Ba2WF8 (space group C2/m) by r2SCAN+U => electric field gradient (EFG) Vzz at barium nuclei 11.3 ×10²¹ V/m², EFG asymmetry parameter η at the Ba site 0.04, Ba quadrupolar coupling constant CQ (absolute value) 64.5 MHz, maximum barium nuclear quadrupole resonance (NQR) frequency 32.2 MHz, electric field gradient (EFG) Vzz at tungsten nuclei 24.2 ×10²¹ V/m², EFG asymmetry parameter η at the W site 0.90
K2Cu3As4O12 (space group C2/m) by r2SCAN+U => volume per atom 14.0 Å³/atom; vs lab value: volume = 13.99 Å³/atom (diffraction)
ZrFe4Ni (space group F-43m) by DFT-r2SCAN => electronic density of states at the Fermi level N(EF) 1.02 per eV per atom
L12 MnPt3 (space group Pm-3m) by DFT-r2SCAN => first-neighbor distance r(Mn–Pt) 2.76 Å
Rb2CeAcS4 (space group P2/m) by r2SCAN+rVV10 shifted to the HSE06 gap => n(589 nm, E ⊥ ab) 1.94, refractive index along the b axis at 589 nm 2.03, real part of the refractive index for E ∥ a at 589 nm 2.03
Sr2CaSnS4 (space group P2/m), 119Sn Mössbauer spectrum by r2SCAN+rVV10 => δ(Sn) relative to CaSnO3 or SnO2 4.12 mm/s, quadrupole splitting (QS) at the Sn site -0.02 mm/s, electric field gradient (EFG) Vzz at tin nuclei 0.24 ×10²¹ V/m², EFG asymmetry parameter η at the Sn site 0.18
SrIr3B2 (space group P6/mmm) by DFT-r2SCAN => bulk modulus 235 GPa
MgFeIn4 (space group Pmma) by DFT-r2SCAN => Fe 3d orbital occupancy per atom 6.8, DOS-weighted average of E − EF over occupied Fe 3d states -2.38 eV, In 5s orbital occupancy per atom 1.2, DOS-weighted average of E − EF over occupied In 5s states -5.49 eV, In 5p orbital occupancy per atom 2.2, DOS-weighted average of E − EF over occupied In 5p states -3.38 eV
Pd7CuSb2 (space group I4/mmm) by DFT-r2SCAN => electric field gradient (EFG) Vzz at copper nuclei 0.46 ×10²¹ V/m², EFG asymmetry parameter η at the Cu site 0.00, Cu quadrupolar coupling constant CQ (absolute value) 2.43 MHz, maximum copper nuclear quadrupole resonance (NQR) frequency 1.22 MHz, electric field gradient (EFG) Vzz at antimony nuclei -8.54 ×10²¹ V/m², EFG asymmetry parameter η at the Sb site 0.00
AgRuF7 (space group P2_1/c) by DFT-r2SCAN => elastic stiffness C46 1.4 GPa
Mn3Fe(PO4)6 (space group R3) by r2SCAN+U => electric field gradient (EFG) Vzz at iron nuclei 0.09 ×10²¹ V/m², EFG asymmetry parameter η at the Fe site 0.00
Ta10Ga6C (space group P-31m) by DFT-r2SCAN => interband ε2 at 0.5 eV 50, interband ε2 at 0.75 eV 40, interband ε2 at 1 eV 30, interband ε2 at 1.25 eV 25, interband ε2 at 1.5 eV 21, interband ε2 at 2 eV 25
Li2V2Se3S (space group P3m1) by DFT-r2SCAN => total magnetic moment per atom 0.00 Bohr magnetons per atom
laffittite (AgHgAsS3) by DFT-r2SCAN => average electron effective mass 0.61 mₑ
RbCoHfS3 (space group P2_1/m) by DFT-r2SCAN => magnitude of the spin contribution to the cobalt magnetic moment in the presence of SOC 1.72 Bohr magnetons
BaSr3Co4O12 (space group P1) by r2SCAN+U => bulk-to-shear modulus ratio 2.07, longitudinal sound velocity 5.13 km s⁻¹, transverse sound velocity 2.78 km s⁻¹, average sound speed v_avg 3.11 km s⁻¹, θD 398 K, glass limit of κ_lat 1.1 W/(m·K)
Ta4InGaC2 (space group P-6m2) by DFT-r2SCAN => elastic stiffness C11 338 GPa, elastic stiffness C12 104 GPa, elastic stiffness C13 148 GPa, elastic stiffness C33 319 GPa, elastic stiffness C44 136 GPa
NaCaMnCl5 (space group C2/c) by DFT-HSE06 => calculated band gap Eg 5.77 eV
TlHg5Br11 (space group C2/m) by r2SCAN+rVV10 => ⟨V_Bader⟩(Tl) 33.4 Å³, ⟨V_Bader⟩(Hg) 23.5 Å³, ⟨V_Bader⟩(Br) 34.1 Å³
Ba2PdSe (space group Cmcm) by r2SCAN+rVV10 => solar energy absorption of an opaque layer 69 %, visible light transmittance of a 10 nm film 53 %, hyperbolic window width 0.00 eV, mean interband ε″ (800–2500 nm) 7.2
FrRb4Br5 (space group Immm) by r2SCAN+SOC => spin splitting of the valence band 0.00 meV, valence-band spin-splitting coefficient α 0.00 eV Å, SOC-induced conduction-band spin splitting 0.00 meV, spin-splitting coefficient α for conduction electrons 0.00 eV Å
Ca2TiRh5B2 (space group P4/mbm) by DFT-r2SCAN => mean net atomic charge of Ca from Bader analysis 1.30 e, mean net atomic charge of Ti from Bader analysis 1.44 e, mean net atomic charge of Rh from Bader analysis -0.77 e, mean net atomic charge of B from Bader analysis -0.10 e
VNi14As (space group P4/mmm) by DFT-r2SCAN => V atomic magnetic moment μ(V) -0.80 Bohr magnetons
FeBPO4(OH)2 (space group P3_221) by r2SCAN+U => c-axis hole effective mass 5.5 mₑ
MgInGaF6 (space group P312) by DFT-HSE06 => calculated min. direct gap 5.06 eV, calculated Eg^SOC 4.83 eV
CsBaScBr6 (space group P-31c) by DFT-HSE06 => calculated band gap Eg 4.93 eV
FrCu2Cl3 (space group Cmcm) by DFT-HSE06 => calculated band gap Eg 3.28 eV
Na2S·5H2O (space group Cmcm) by r2SCAN+rVV10 => me* along a 0.39 mₑ, me*[001] 0.42 mₑ, electron effective mass along b 0.49 mₑ
Ba2Sr (space group P-3m1) by DFT-r2SCAN => elastic stiffness C11 20.0 GPa, elastic stiffness C12 5.1 GPa, elastic stiffness C13 2.2 GPa, elastic stiffness C33 24.0 GPa, elastic stiffness C44 5.2 GPa, elastic stiffness C14 -2.8 GPa
CuAg2In4 (space group C2/m) by DFT-r2SCAN => R(450 nm) 80 %, R(550 nm) 80 %, R(633 nm) 80 %, R(650 nm) 80 %
Ti3C2 (space group Fddd) by DFT-r2SCAN => formation enthalpy -0.90 eV per atom
YTaPd6 (space group P4/mmm) by DFT-r2SCAN => mean net atomic charge of Y from Bader analysis 1.73 e, mean net atomic charge of Ta from Bader analysis 1.59 e, mean net atomic charge of Pd from Bader analysis -0.55 e